Calculated properties

According to r2SCAN, Cu4AgIn [C2/m] (at the lattice parameters of Au4AgIn) has a D(E) averaged from about 0.2 eV below to about 0.2 eV above E_F of 0.336 states/eV per atom.
According to HSE12s, Ga5PBi2Sb2 [R3m] has an atomic volume of 28.3 Å³/atom.
According to HSE06, Ga5P4Sb [I-4m2] has a calculated lowest direct band-gap energy E_dir of 1.440 eV and a harmonic mean of the directional hole effective masses of 0.217 m0.
According to HSE06, Sc2PBi [P6_3/mmc] (external pressure of 0.5 GPa) has a lowest q = 0 optical phonon frequency ν_opt (minus sign if imaginary) of 60.74 cm⁻¹.
At the PBEsol level, CaMg2In2N4 [Cm] shows a Θ_D (elastic) of 423.0 K.
At the LDA level, Si4C3Ge [Pmm2] (at 12 GPa) shows an atomic volume of 11.4 Å³/atom.
At the HISS level, GaAs [I4mm] shows an atomic volume of 20.0 Å³/atom. As measured, GaAs (F-43m) has a volume of 22.59 Å³/atom (diffraction).
At the TASK level, ZrSSe [P3m1] (at 3 GPa) shows a calculated lowest direct band-gap energy E_dir of 1.737 eV.
According to PBEsol, Zr4AlC2As [P-6m2] has a formation enthalpy of -0.88 eV per atom.
At the PBEsol level, Ba4Si2SeS7 [P1] shows an average ε_∞ of 5.216 and a mean long-wavelength refractive index of 2.284.
At the PBEsol0+SOC level, K2CuIrH6 [P-3m1] shows a calculated electronic band gap of 3.86 eV.
According to PET-OMAD-S (machine-learned potential), Zr2Pt2GaSb [I-42d] (+2.4% axial strain in the [110] direction) has an atomic volume of 20.5 Å³/atom.
At the r2SCAN+rVV10 level, Mg2Si2PSb2As [C2] shows a calculated electronic band gap of 0.97 eV.
At the rigid-ion Morse (force field) level, SrCu2O2 [I41/amd] (-2% uniaxial strain along [001]) (remark: doubtful: it relaxed to a cell whose proportions differ from the given one's by over 8%) shows a strain energy E_s of 2.923 meV atom⁻¹ and a uniaxial stress σ (positive in tension) of -3.455 GPa.
At the PBEsol level, LiAgIn2S4 [I-4] shows a lowest q = 0 optical phonon frequency ν_opt (minus sign if imaginary) of 51.72 cm⁻¹.
At the HSE06 level, SiCO4 [P1] (remark: doubtful: it includes the strain energy of another functional's geometry) shows an excess enthalpy over a mechanical mixture of P1 SiO2 and P1 CO2 of 31.27 meV atom⁻¹.
At the MACE-MPA-0 (machine-learned potential) level, Ga3Al2P3As2 [Imm2] shows a lowest q = 0 optical phonon frequency ν_opt (minus sign if imaginary) of 66.62 cm⁻¹.
According to PET-OMAD-S+D3(BJ) (machine-learned potential), K2AuAs [Cmcm] has an atomic volume of 26.2 Å³/atom.
At the PBEsol level, Ti4CN3 [P-3m1] shows a formation enthalpy of -1.54 eV per atom.
At the PBEsol level, SrYAl2Ga2 [Imm2] shows a formation enthalpy of -0.45 eV per atom.
At the r2SCAN level, c-BAs (+1.6% axial strain in the [110] direction) shows a calculated electronic band gap of 1.19 eV. In experiments on unstrained BAs (zincblende, F-43m), the band gap is 1.82 eV.
According to r2SCAN, zircon-type LuVO4 [I4_1/amd] (external pressure of 6 GPa) (remark: without LO-TO splitting) has a top zone-centre optical mode of 955 cm⁻¹. In the lab, LuVO4 (I41/amd) at ambient pressure shows a highest zone-centre phonon of 899 cm⁻¹ (Raman).
According to r2SCAN, Zr3SiSe [Cmcm] (+2.4% biaxial (001) strain at constant perpendicular cell length) has an avg. NN distance r_NN of 2.682 Å, a shortest Zr–neighbor distance in the first coordination shell of 2.560 Å and a distance from zirconium to the furthest atom in its first coordination sphere of 2.846 Å.
According to LDA, CdPb2SeTe2 [I-4m2] (remark: doubtful) has an electron effective mass m* of 0.35 m0.